DFT results

- PtCrO4 in I41md: HSE06 formation enthalpy -1.2 eV atom⁻¹
- X2-Y2SiO5 in C2/c: r2SCAN formation enthalpy -3.7 eV atom⁻¹; vs experiment: formation enthalpy = -2868 kJ/mol, or -3.716 eV/atom (high-temperature drop solution calorimetry)
- Mn4Fe2Ga3 in I4/mmm: r2SCAN formation enthalpy -0.1 eV atom⁻¹
- CuAu-type TiHg: LDA formation enthalpy -0.2 eV atom⁻¹